## Mn5SiC (space group Cmcm)
r2SCAN results
net magnetic moment μ: 0.76 μB per atom
expt.: Mn5SiC (Cmc21): net moment = 0.3 μB/atom (at 3 K, by magnetisation measurements, on a powder)

## ScNi8In3 (space group P3m1)
r2SCAN results
net magnetic moment μ: 0.13 μB per atom

## NpO2Cl2 (space group Pnma)
r²SCAN+U results
net magnetic moment μ: 0.00 μB per atom

## PbMgFe2O6 (space group R3)
r²SCAN+U results
net magnetic moment μ: 0.00 μB per atom

## CaMn2Bi2 (space group P21/m)
r2SCAN results
net magnetic moment μ: 0.00 μB per atom

## RbMo2PoO8 (space group C2/c)
r2SCAN results
net magnetic moment μ: 0.08 μB per atom

## In3NpF7 (space group Cm)
r²SCAN+U results
net magnetic moment μ: 0.27 μB per atom

## Rb2Pu2F7 (space group Cmmm)
r²SCAN+U results
net magnetic moment μ: 1.00 μB per atom

## BaCrPu2N4 (space group Cmcm)
r2SCAN results
net magnetic moment μ: 1.50 μB per atom

## CuCr5Se8 (space group F-43m)
r2SCAN results
net magnetic moment μ: 1.07 μB per atom

## TiMn2Ga3 (space group Cmmm)
r2SCAN results
net magnetic moment μ: 0.00 μB per atom

## Fe2Co3Ni (space group Cmmm)
r2SCAN results
net magnetic moment μ: 1.99 μB per atom